DFT results

We ran optB88-vdW on BiInTa₂Se₈ in P2 (pressure: 1 GPa) and found that its mean atomic volume is 26 Å³ per atom.
When InAl₂As₃ in P3m1 (biaxial ε∥ = -2%, (0001) plane) is calculated with revPBE+D3(BJ), the mean atomic volume is 24 Å³ per atom.
We ran DFT-PBEsol on YScInN₃ in I4mm (biaxial ε∥ = -1%, (100) plane) and found that its mean atomic volume is 13 Å³ per atom.
When InSbPAs in Pmm2 (biaxial ε∥ = -1.5%, (010) plane) is calculated with DFT-PBEsol, the mean atomic volume is 22 Å³ per atom.
We ran PET-OMAD-S+D3(BJ) (machine-learned potential) on SnSSe in Cm and found that its mean atomic volume is 22 Å³ per atom.
We ran r2SCAN+D3(BJ) on LuCu₂InO₄ in P3̄m1 and found that its mean atomic volume is 14 Å³ per atom.
We ran DFT-PBE on beta-Si3N4 in P63/m and found that its mean atomic volume is 11 Å³ per atom. In the lab, it shows a volume of 10.39 Å³/atom (200 K, diffraction).
We ran PET-MAD-S 1.6 (machine-learned potential) on HfTaN₂ in P4/nmm and found that its mean atomic volume is 11 Å³ per atom.
We ran DFT-PBE on diamond-cubic Ge in Fd3̄m (pressure: 1.5 GPa) and found that its mean atomic volume is 24 Å³ per atom. Experimentally, Ge (Fd-3m) at ambient pressure has a volume of 22.64 Å³/atom (298 K, diffraction).
When NaAgGa₂S₄ in C2/m (pressure: 1 GPa) is calculated with DFT-PBEsol, the mean atomic volume is 18 Å³ per atom.
We ran DFT-PBE on Y2Mn2In in P4/mbm and found that its mean atomic volume is 22 Å³ per atom.
When TiMoSe4 in P-6m2 is calculated with GFN1-xTB (tight binding) (remark: doubtful: it relaxed to a cell whose proportions differ from the given one's by over 8%), the mean atomic volume is 20 Å³ per atom.
When ordered Si₀.₅Ge₀.₂₅Sn₀.₂₅ in P4̄m2 (-2% uniaxial deformation along [001]) is calculated with DFT-PBEsol, the mean atomic volume is 24 Å³ per atom.
We ran DFT (LDA) on Ga2TeSe in P3m1 and found that its mean atomic volume is 26 Å³ per atom.
When ordered CsSnCl₁.₅Br₁.₅ in P4̄m2 (+2.4% uniaxial deformation along [100]) is calculated with DFT-PBE, the mean atomic volume is 39 Å³ per atom.
When CuPt-ordered InAs₀.₅Sb₀.₅ in R3m is calculated with DFT (LDA), the mean atomic volume is 31 Å³ per atom.